{"compound": "AlN", "space_group": "#194", "method": "MACE-MPA-0 (machine-learned potential)", "volume [Å³ per atom]": 8, "lab value": "AlN (P63mc): volume = 10.43 Å³/atom (diffraction)"}
{"compound": "Mo6AgS8 Chevrel phase", "method": "PET-OMat-S (machine-learned potential)", "volume [Å³ per atom]": 19}
{"compound": "CoAg2Al5", "space_group": "#164", "system": "-0.8% uniaxial strain parallel to [0001]", "method": "GGA-PBE", "density of states within about 0.2 eV of the Fermi level [states/eV per atom]": 0.453, "spin polarisation near the Fermi level [%]": -3.71, "largest spin moment on one atom [μB]": 0.673, "energy relative to the unstrained cell [meV/atom]": 0.390, "uniaxial stress, positive in tension [GPa]": -0.945}
{"compound": "As2PI", "space_group": "#156", "method": "PBE+D3(BJ)", "density of states within about 0.4 eV of the Fermi level [states/eV per atom]": 0.399}
{"compound": "BaSnF6", "space_group": "#148", "method": "CHGNet 0.3.0 (machine-learned potential)", "remark": "doubtful: it relaxed to a cell whose proportions differ from the given one's by over 8%", "volume [Å³ per atom]": 20}
{"compound": "Mo3SnS8", "space_group": "#25", "method": "PBE+D3(BJ)", "remark": "doubtful: the average over energy may be far from the value at the Fermi level itself, and can even change the other way", "density of states within about 0.4 eV of the Fermi level [states/eV per atom]": 0.218}
{"compound": "Pt8GeSi7", "space_group": "#6", "system": "-3% uniaxial strain parallel to [001]", "method": "GGA-PBEsol", "lattice constant a [Å]": 5.983, "lattice constant b [Å]": 3.660, "lattice constant c [Å]": 10.89, "density [g/cm³]": 12.74, "mean distance to the nearest neighbour [Å]": 2.412, "shortest distance from Ge to its first shell of neighbours [Å]": 2.485}
{"compound": "IrNi3Si4", "space_group": "Pm", "method": "SevenNet-0 (machine-learned potential)", "remark": "without LO-TO splitting", "highest zone-center phonon [cm⁻¹]": 396}
{"compound": "MgF2", "space_group": "#74", "system": "starting space group Imma", "method": "r2SCAN meta-GGA", "theoretical band gap [eV]": 7.3, "lab value": "MgF2 (P42/mnm): optical gap = 11.8 eV (single crystal)"}
{"compound": "ScIn2GaN4", "space_group": "#156", "system": "biaxial ε∥ = -1.2%, (0001) plane", "method": "GGA-PBE", "theoretical smallest direct gap [eV]": 0.841}
{"compound": "Sn2PtS3Se3", "space_group": "#8", "system": "biaxial ε∥ = +1.6%, (001) plane", "method": "r2SCAN+rVV10", "energy relative to the unstrained cell [meV/atom]": 5.639, "mean in-plane stress, positive in tension [GPa]": 2.397}
{"compound": "Ge5SiN8", "space_group": "#82", "system": "applied [100]–[001] shear of +4.5%", "method": "r2SCAN meta-GGA", "energy relative to the unstrained cell [meV/atom]": 11.88, "shear stress [GPa]": 7.714}